Crystal, Space group, Case, Theory, Remark, Result, experiment
cubic YZrZn₄, F4̄3m, -, PBEsol, -, Poisson's ratio (Hill) 0.296; longitudinal acoustic velocity (polycrystalline average) 4.667 km s⁻¹; polycrystalline transverse sound velocity 2.513 km s⁻¹; elastic Debye temperature θD 324.1 K, -
Fe6ZnGe, P4/mmm, +0.8% biaxial strain in the (001) plane, r²SCAN, -, net magnetization 1.84 Bohr magnetons per atom, -
RbK2TeH, P4/mmm, -, LMBJ, -, mh* (harmonic average over directions) 1.234 m₀, -
Sr2AgHg, Amm2, -, r²SCAN, -, lowest optical-branch frequency at the BZ center (negative for an imaginary mode) 61.45 cm^-1, -
orthorhombic InGaTe₃, Cmc2₁, -, r²SCAN+D3(BJ), -, volume per atom 32.2 Å³/atom, -
rhombohedral AlS, R3̄m, -, N12-SX, -, theoretical VBM–CBM gap 2.12 eV, -
CaZnRuSi2, I-4m2, -, PBEsol, -, formation enthalpy -0.47 eV atom⁻¹, -
hexagonal GaAs, P6₃/mmc, -, revTPSS, doubtful: it includes the strain energy of another functional's geometry, energy relative to zinc blende 273.4 meV/atom, -
monoclinic Rb₂PdSeS, C2/m, -, HSE06, -, volume per atom 28.2 Å³/atom, -
Al4N3As, R-3m, -, HSE06, -, lowest optical-branch frequency at the BZ center (negative for an imaginary mode) -150.1 cm^-1, -
tetragonal YSc₂InN₄, I4/mmm, -, PBEsol, without LO-TO splitting, top zone-centre optical mode 538 cm^-1, -
cubic LiMgIrSn, F4̄3m, -, LDA, -, lowest optical-branch frequency at the BZ center (negative for an imaginary mode) 140.1 cm^-1, -
GeBi2Se4, R-3m, at 1 GPa, r²SCAN+rVV10, without LO-TO splitting, top zone-centre optical mode 191 cm^-1, -
orthorhombic ordered ZrMoAl₀.₇₅Ga₀.₂₅, Amm2, +2.4% (001) biaxial strain, r²SCAN, -, maximum first-shell bond length around gallium 2.864 Å; ε⊥ (normal to the (001) plane) -1.289 %, -
triclinic ordered PtSSe₀.₅Te₀.₅, P1, -, optB88-vdW, -, volume per atom 21.4 Å³/atom, -
hexagonal Co₂Si, P6₃/mmc, -, LDA, -, formation enthalpy -0.52 eV atom⁻¹, "Co2Si (Co2Si type, orthorhombic, Pnma): formation enthalpy = -27.6 kcal/mol"
tetragonal WNi₄Al₃, I4/mmm, -, PBEsol, -, lowest optical-branch frequency at the BZ center (negative for an imaginary mode) 67.76 cm^-1, -
monoclinic ordered NaGaSe₀.₅Te₁.₅, C2, -, DD-RSH-CAM, -, theoretical Eg^dir 2.843 eV, -
triclinic ordered PdSi₀.₅Ge₀.₅S₄, P1̄, -, LDA, -, formation enthalpy -0.52 eV atom⁻¹, -
CsRbH2, R3m, -, PBEsol+D4, -, volume per atom 26.5 Å³/atom, -
orthorhombic V₅Ni, Cmmm, pressurized to 6 GPa, MEAM (force field), without LO-TO splitting, top zone-centre optical mode 348 cm^-1, -
B3 AlAs, -, "+3% shear, axes [001] and [110]", MS2, -, theoretical VBM–CBM gap 1.65 eV, unstrained AlAs (F-43m): band gap = 2.16 eV
rhombohedral ordered Hg₀.₂₅Mg₀.₇₅S, R3m, -, r²SCAN, -, theoretical VBM–CBM gap 1.65 eV, -
orthorhombic Ca₂CdO₃, Immm, -, HSE06, -, theoretical VBM–CBM gap 3.54 eV, -
Pb3Ge2S3Se2, R3m, -, PBEsol, -, lowest optical-branch frequency at the BZ center (negative for an imaginary mode) 22.18 cm^-1, -
orthorhombic PdSi₂, Pnnm, -, HSE06, -, lowest optical-branch frequency at the BZ center (negative for an imaginary mode) 59.60 cm^-1, -
ScPd2Au, P4/mmm, -, PBEsol, -, ⟨ρλ⟩ (orientational average) 42.03 10⁻¹⁶ Ω m²; resistivity–mean free path product in the basal plane 43.32 10⁻¹⁶ Ω m²; c-axis resistivity scaling figure of merit (ρ0λ) 39.69 10⁻¹⁶ Ω m²; Poisson's ratio (Hill) 0.309; longitudinal acoustic velocity (polycrystalline average) 4.741 km s⁻¹; polycrystalline transverse sound velocity 2.494 km s⁻¹, -
cubic ordered In₀.₂₅Ga₀.₇₅Sb, P4̄3m, -, PBEsol, -, C11 73.41 GPa; C12 36.19 GPa, -
tetragonal PbMgBiH, P4/nmm, same cell size and shape as BaMgBiH, HSE06, -, lowest optical-branch frequency at the BZ center (negative for an imaginary mode) -421.2 cm^-1, -
orthorhombic WNi₂, Immm, +2% (001) biaxial strain, PBEsol, -, "near-Fermi-level density of states (DOS, window half-width ≈ 0.2 eV) 0.620 states/eV per atom; average vF 4.185 10⁵ m/s; strain energy Es 15.30 meV/atom; mean biaxial stress (tension positive) 9.909 GPa", -
tetragonal CaAgSn₃, I4mm, -, PBEsol, -, volume per atom 26.8 Å³/atom, -
alpha-O, -, pressurized to 1.5 GPa, r²SCAN+SOC, -, maximum atom-resolved spin moment 0.834 μB; largest orbital moment magnitude on any atom 0.001 μB, -